DFT results

With DFT-r2SCAN, we obtain for a (100)-oriented BaBi2S4 surface (Pnma, #62) an IP of 4.67 eV.

With DFT-HSE06, we obtain for Cs2PbW3O12 (P-3c1) a calculated Eg of 3.56 eV.

Calculations on Rb6Cu3MnTa2Se4S8 (Fddd, #70) with DFT-r2SCAN yield a calculated Eg of 0.88 eV.

Calculations on BaNiGeO (P4/nmm) (compare: mixture) with RPBE yield a V0 (RPBE) of 18.87 Å3/atom, an E_form (GGA-RPBE) of -1.260 eV/atom and a maximum atomic moment m_max at the RPBE level of 0.00 Bohr magnetons.

Calculations on Ba3CaH2S3 (P4/mmm) with DFT-HSE06 yield a calculated Eg of 3.18 eV.

With r²SCAN+rVV10, we obtain for Ta2Pd3Te5 (Pnma, #62) a calculated Eg of 0.00 eV. In experiments on it, the band gap is 0.05 eV (orthorhombic Pnma layered van der Waals, single crystal, ARPES).

With DFT-r2SCAN, we obtain for La15TcO16Se4S8 (Pm, #6) a shear modulus of 32 GPa and a Young's modulus E of 86 GPa.

Calculations on a (01-12)-oriented Pd3B2 surface (R-3c, #167) (slab: large) with DFT-r2SCAN yield a *CO adsorption energy ΔE from r2SCAN of -1.11 eV.

With DFT-HSE06, we obtain for Ag2Cd2P3S9 (R32) a calculated Eg of 2.85 eV.

Calculations on Mg12Be12Al3Si22P47 (P1, #1) with LAK yield a calculated Eg of 1.46 eV.

With DFT-HSE06, we obtain for K2NiC2 (P-3m1, #164) a calculated Eg of 1.12 eV.

With rev-vdW-DF2, we obtain for La6(NH2)2As5 (C2/m, #12) a density of 5.45 g/cm3, a formation energy with respect to competing phases of 60 meV atom⁻¹ and an electronic density of states at the Fermi level N(EF) of 0.25 per eV per atom.

Calculations on MnFeAl4 (P4/mmm, #123) with DFT-r2SCAN yield a total magnetic moment per atom of 0.00 μ_B/atom.

Calculations on Ta2Fe3Ge2 (R3m, #160) with DFT-r2SCAN yield a density of 11.71 g/cm3, a formation energy with respect to competing phases of 98 meV atom⁻¹ and an E_coh of 5.52 eV/atom.

With r²SCAN+U ΔSCF, scaled to measurement, we obtain for KLiBaSrH6 (F-43m) (remark: in a strongly distorted host) an est. first 4f-to-5d transition energy of Ce(III) in absorption of 2.11 eV.

Calculations on a (100)-oriented Sc2Co3Al9 surface (C2/c, #15) (spin polarisation off) with DFT-r2SCAN yield a work function Φ of 4.41 eV.

Calculations on Pt4CdGa4Si3 (R3m) with DFT-r2SCAN yield a mean atomic volume of 17.5 Å3/atom.

With DFT-r2SCAN, we obtain for Na2ReO4 (Fd-3m, #227) a density of 5.25 g/cm3, a formation energy with respect to competing phases of 78 meV atom⁻¹, an E_coh of 4.86 eV/atom and an electronic density of states at the Fermi level N(EF) of 0.55 per eV per atom.

Calculations on Li5V12O30 (C2/m, #12) with DFT-r2SCAN yield a bulk modulus B0 of 97 GPa.

Calculations on a (301)-oriented LiReO3 surface (Im-3, #204) (slab: large) with RPBE yield an energy of hydrogen adsorption with the revised Perdew–Burke–Ernzerhof (RPBE) functional of -0.44 eV.

Calculations on Li4PtAg4Sn3 (P3m1, #156) with DFT-r2SCAN yield a total magnetic moment per atom of 0.00 μ_B/atom.

With DFT-r2SCAN, we obtain for ScCo2P2 (P-3m1, #164) a mean atomic volume of 13.9 Å3/atom.

Calculations on Ba2SiH4 (Imm2, #44) with r²SCAN+rVV10 yield a calculated Eg of 0.69 eV.

With DFT-r2SCAN, we obtain for CaAu2Zr3O8 (P-3m1, #164) a mean atomic volume of 13.6 Å3/atom.

Calculations on ThZrO4 (Fd-3m, #227) with DFT-r2SCAN yield a calculated Eg of 3.95 eV.

With r²SCANh, we obtain for delafossite LaCuO2 a mean atomic volume of 18.0 Å3/atom. When LaCuO2 (R-3m) is measured, the volume is 18.10 Å³/atom (diffraction).

Calculations on AlGe (P-1, #2) with DFT-r2SCAN yield a shear modulus of 43 GPa and a Young's modulus E of 106 GPa.

With DFT-r2SCAN, we obtain for Ca2Au14In5 (R3, #146) a density of 13.27 g/cm3, a formation energy with respect to competing phases of 67 meV atom⁻¹, an E_coh of 3.37 eV/atom and an electronic density of states at the Fermi level N(EF) of 0.32 per eV per atom.

With DFT-r2SCAN, we obtain for Cs5BaPd9Se12 (Fmm2, #42) a total magnetic moment per atom of 0.00 μ_B/atom.

Calculations on a (100)-oriented Ti3TaN4 surface (Pm-3m, #221) (slab: large) with DFT-r2SCAN yield an E_ads(H) from r2SCAN of -0.49 eV.

Calculations on Cd5Be2O7 (C2, #5) with DFT-r2SCAN yield a donor level depth EC − ED (hydrogenic model) of 26.3 meV, an effective Bohr radius of a hydrogenic donor of 25.0 angstrom and a static relative permittivity εr screening a point charge of 10.9.

With r²SCAN+rVV10, we obtain for CsBa20O20 (P1, #1) a shear modulus of 34 GPa and a Young's modulus E of 88 GPa.